Q: What does GFN1-xTB (tight binding) give for α-Ti [P63/mmc]?
A: The volume is 18.3 Å³/atom.
Experimentally, it has a volume of 17.66 Å³/atom (diffraction).